Calculated properties

Within DFT-HSE06, GeSi$_2$Se$_6$ (Fdd2) is found to have a calculated minimum direct band gap of 2.79 eV.
Within HSE06+D3, As$_8$Te$_3$S$_9$ (P$\bar{1}$) is found to have a calculated minimum direct band gap of 1.14 eV, a calculated electronic band gap E$_g$ with SOC included of 1.00 eV, a theoretical density of 4.70 g/cm³ and an energy above the convex hull of competing phases of 65 meV per atom.
Within optB88-vdW, Sn$_2$MnI$_6$ (C2/m) is found to have a calculated minimum direct band gap of 1.68 eV and a calculated electronic band gap E$_g$ with SOC included of 1.46 eV.
Within HSEsol, AgMgGaTe3 (P-4) is found to have a calculated minimum direct band gap of 1.46 eV, a calculated electronic band gap E$_g$ with SOC included of 1.25 eV, a theoretical density of 5.26 g/cm³ and an energy above the convex hull of competing phases of 19 meV per atom.
Within DFT-HSE06, ZnCa$_4$O$_5$ (C2/m) is found to have a calculated minimum direct band gap of 5.05 eV.
Within DFT-HSE06, orthorhombic KHo2CuSe4 (Cmcm) (remark: 4f levels left out) is found to have a calculated minimum direct band gap of 1.92 eV and a calculated electronic band gap E$_g$ with SOC included of 1.64 eV.
Within DFT-HSE06, SnTiO$_4$ (Cmmm) is found to have a calculated minimum direct band gap of 3.40 eV.
Within DFT-HSE06, ZrCuNaS$_3$ (Cmcm) is found to have a calculated minimum direct band gap of 1.50 eV, a calculated electronic band gap E$_g$ with SOC included of 1.47 eV, a theoretical density of 3.85 g/cm³ and an energy above the convex hull of competing phases of -11 meV per atom. Measurements on ZrCuNaS3 (Cmcm) find a band gap of 1.4 eV (powder, diffuse reflectance).
Within DFT-HSE06, GaCd$_2$CuTe$_4$ (I$\bar{4}$) is found to have a calculated minimum direct band gap of 1.26 eV and a calculated electronic band gap E$_g$ with SOC included of 1.00 eV.
Within DFT-HSE06, weberite-type calcium pyroantimonate is found to have a calculated minimum direct band gap of 4.08 eV and a calculated electronic band gap E$_g$ with SOC included of 3.79 eV. Experimentally, Ca2Sb2O7 (Imma) has a band gap of 4.02 eV.
Ag3PS4 (Pmn21) was studied in DFT-HSE06, where its calculated minimum direct band gap equals 2.25 eV. Measurements on it find a band gap of 2.43 eV (powder, diffuse reflectance).
Within DFT-HSE06, ZnBeGe2N4 (I-4) is found to have a calculated minimum direct band gap of 3.81 eV and a calculated electronic band gap E$_g$ with SOC included of 3.81 eV.
Within DFT-HSE06, Al$_2$Ag$_2$TeSe$_3$ (C2) is found to have a calculated minimum direct band gap of 2.20 eV and a calculated electronic band gap E$_g$ with SOC included of 2.11 eV.
Within DFT-HSE06, ZnNdSbO (P4/nmm) (remark: 4f levels left out) is found to have a calculated minimum direct band gap of 0.86 eV.
Within DFT-HSE06, rhombohedral praseodymium aluminate (remark: 4f levels left out) is found to have a calculated minimum direct band gap of 5.48 eV.
Within DFT-HSE06, zinc telluride (P6$_3$mc) is found to have a calculated minimum direct band gap of 2.34 eV. When ZnTe (cubic, F-43m) is measured, the band gap is 2.2 eV (298 K).
Within DFT-HSE06, tetradymite Bi$_2$Te$_2$S is found to have a calculated minimum direct band gap of 0.63 eV and a calculated electronic band gap E$_g$ with SOC included of 0.33 eV. Experiment gives Bi2Te2S (R-3m) a band gap of 0.22 eV (polycrystal, from the Seebeck coefficient against temperature).
SnBeAsP (Cc) was studied in DFT-HSE06, where its calculated minimum direct band gap equals 1.53 eV and its calculated electronic band gap E$_g$ with SOC included equals 1.32 eV.
ferroelectric LiNbO3 (R3c) was studied in DFT-HSE06, where its calculated minimum direct band gap equals 5.11 eV and its calculated electronic band gap E$_g$ with SOC included equals 4.99 eV. As measured, it has a smallest direct gap of 4.0 eV (single crystal, 298 K, direct transition) and a band gap of 4.19 eV (ultraviolet reflectivity).
Cu2ZnSnTe2Se2 (C2) was studied in DFT-HSE06, where its calculated minimum direct band gap equals 0.73 eV, its theoretical density equals 5.74 g/cm³ and its energy above the convex hull of competing phases equals 26 meV per atom.
BeCd$_4$S$_5$ (I$\bar{4}$) was studied in DFT-HSE06, where its calculated minimum direct band gap equals 2.60 eV and its calculated electronic band gap E$_g$ with SOC included equals 2.57 eV.
Within HSE06+D3, Ga2GeTe (I-42d) is found to have a calculated minimum direct band gap of 1.27 eV, a calculated electronic band gap E$_g$ with SOC included of 1.09 eV, a theoretical density of 5.51 g/cm³ and an energy above the convex hull of competing phases of -8 meV per atom.
ZnCdSe$_2$ (P$\bar{4}$m2) was studied in DFT-HSE06, where its calculated minimum direct band gap equals 1.80 eV. Experimentally, ZnCdSe2 (alloy, F-43m) has a band gap of 2.1 eV (experimental value quoted from Adachi's 2009 compilation).
Within r2SCAN+rVV10, SnAg$_2$SeS$_2$ (Cmc2$_1$) is found to have a calculated minimum direct band gap of 0.43 eV.